DFT results

* Ga3As2Sb (P31m): r²SCAN0 computed min. direct gap 1.343 eV
* Cs2PbBr6 (Fm-3m), at the lattice parameters of Cs2TiBr6: r²SCANh computed bandgap 1.1 eV
* RbLiHgSe2 (I-4m2): DFT-PBEsol Debye temperature from elastic constants 167.8 K
* Ta (Im-3m), +2.4% uniaxial strain parallel to [111]: PET-OMat-S (machine-learned potential) cell volume per atom 18 Å³/atom; vs experiment: unstrained Ta (Im-3m): volume = 18.06 Å³/atom (diffraction)
* BeZn2S3 (Imm2), P = 9 GPa: DFT (LDA) cell volume per atom 16 Å³/atom
* Ba2AlTaO6 (Fm-3m): DFT-PBEsol softest optical mode frequency at q = 0 (negative if unstable) 135.2 cm^-1, orientationally averaged electronic relative permittivity ε_r,∞ 4.716, isotropically averaged refractive index n(λ → ∞) 2.172, n_e − n_o 0.000
* Ba2MgH6 (Fm-3m): DFT-PBEsol (remark: without LO-TO splitting) highest-frequency Γ mode without LO–TO splitting 1206 cm^-1
* WGe2 (I4/mmm), -1% uniaxial strain parallel to [110]: hybrid DFT (HSE06) cell volume per atom 15 Å³/atom
* ZrSn2 (I4/mcm), at the lattice parameters of NbSn2: DFT (r2SCAN) (remark: without LO-TO splitting) highest-frequency Γ mode without LO–TO splitting 265 cm^-1
* TiMo3Si2C6 (P3m1), uniaxial ε_[0001] = +1.5%, ε_⊥ = 0: r²SCAN-L electronic DOS in a window of about ±0.4 eV centered on the Fermi energy 0.450 states/eV per atom, elastic strain energy 3.203 meV/atom, longitudinal stress in uniaxial tension (+) or compression (−) 5.775 GPa
* BaCaV2Ni2Sb4 (C222): AM05 computed bandgap 0.0 eV
* Ta3NbCo4Ge4 (P-43m), +1% uniaxial strain parallel to [110]: DFT-PBEsol softest optical mode frequency at q = 0 (negative if unstable) 119.5 cm^-1
* In2Ga2P3Bi (Cmm2): DFT (r2SCAN) incompressibility 62 GPa
* PbO2 (C2/m), at 12 GPa: DFT (r2SCAN) softest optical mode frequency at q = 0 (negative if unstable) 36.00 cm^-1
* CsVBr6 (C2/m): hybrid DFT (HSE06) (remark: doubtful) reciprocal of the direction-averaged inverse hole effective mass 2.547 m0
* BaLa2Zn2 (Cmmm): MS0 cell volume per atom 33 Å³/atom
* tetragonal YC2 (I4/mmm), -1% uniaxial strain parallel to [110]: hybrid DFT (HSE06) cell volume per atom 14 Å³/atom; vs experiment: unstrained YC2 (I4/mmm): volume = 13.95 Å³/atom (diffraction)
* In2CoNiSb2 (R3m), (10-10) biaxial strain, ε = +0.5%: DFT (r2SCAN) cell volume per atom 20 Å³/atom
* BaEu5Ca2Mg4 (I4/mmm): DFT (r2SCAN) electronic DOS in a window of about ±0.4 eV centered on the Fermi energy 2.077 states/eV per atom, spin polarization near the Fermi level 58.94 %, highest zone-center phonon frequency of the computed cell 174.1 cm^-1, highest spin magnetic moment among all atomic sites 7.167 μ_B
* elpasolite Cs2NaInCl6: DFT-PBEsol cell volume per atom 29 Å³/atom
* CoInSn4 (P4/mmm): DFT-PBEsol electronic DOS in a window of about ±0.2 eV centered on the Fermi energy 0.638 states/eV per atom, C11 72.26 GPa, C12 71.61 GPa, C13 50.76 GPa, C33 67.02 GPa, C44 -14.68 GPa
* L12 Ni3Fe (Pm-3m): DFT-PBEsol formation energy -0.1 eV per atom
* Ga3AlBP5 (R3m), -1.5% uniaxial strain parallel to [11-20]: hybrid DFT (HSE06) (remark: without LO-TO splitting) highest-frequency Γ mode without LO–TO splitting 727 cm^-1
* Li4AgAu3O4 (C2/m): DFT (r2SCAN) computed min. direct gap 1.389 eV